compound & space group & functional & volume [Å^3/atom] & experiment \\
\hline
Mn$_{24}$ZrSi$_7$O$_{32}$F$_{16}$ & #8 & r2SCAN+U & 12 & - \\
CaIn$_2$P$_2$ & #194 & DFT-HSE06 & 25 & volume 24.39 Å³/atom (90 K, diffraction) \\
PrZnSbO & #129 & DFT-HSE06 & 21 & - \\
BaW$_{31}$ & #225 & DFT-PBEsol & 16 & - \\
ZrTiTe$_3$ & #163 & r2SCAN+rVV10 & 27 & - \\
TiWCu & P4/nmm & DFT-r2SCAN & 15 & - \\
CaRu$_2$Al$_2$B & #123 & DFT-r2SCAN & 16 & - \\
Zr$_{16}$BiAs$_{15}$ & #229 & DFT-r2SCAN & 21 & - \\
ordered Hf$_{0.875}$Zr$_{0.125}$O$_2$ & #2 & DFT-r2SCAN & 12 & - \\
Cu$_3$VS$_4$ & #121 & r2SCAN+rVV10 & 18 & Cu3VS4 (P-43m): volume 19.59 Å³/atom (diffraction) \\
Sr$_3$GaGe$_3$ & #44 & DFT-r2SCAN & 27 & - \\
NiIn$_{24}$As$_7$Se$_{48}$ & #1 & r2SCAN+rVV10 & 27 & - \\
HgZnGeS4 & I-4 & DFT-r2SCAN & 23 & - \\
ZrSnO4 & P2/c & DFT-r2SCAN & 12 & - \\
Bi$_{24}$PdSb$_7$S$_{48}$ & #1 & r2SCAN+rVV10 & 26 & - \\
La$_5$Te$_3$ & #62 & DFT-r2SCAN & 32 & - \\
wurtzite-stannite Cu$_2$MgSnS$_4$ & - & DFT-r2SCAN & 21 & - \\
Ti$_3$MoGa$_2$ & #65 & DFT-r2SCAN & 16 & - \\
Sr$_3$Al$_2$O$_6$ & #82 & DFT-HSE06 & 16 & - \\
ZrIrCu & Cmcm & DFT-r2SCAN & 16 & - \\
Sb2OS2 & P4/nmm & HSE06+D3 & 19 & Sb2OS2 (P-1): volume 22.01 Å³/atom (diffraction) \\
Mg$_{26}$GeSe$_{27}$ & #225 & r2SCANh & 20 & - \\
2H-MoTe$_2$ & - & r2SCAN+rVV10 & 26 & volume 24.96 Å³/atom (diffraction) \\
La$_2$Au$_3$Sb & #25 & r2SCAN+rVV10 & 25 & - \\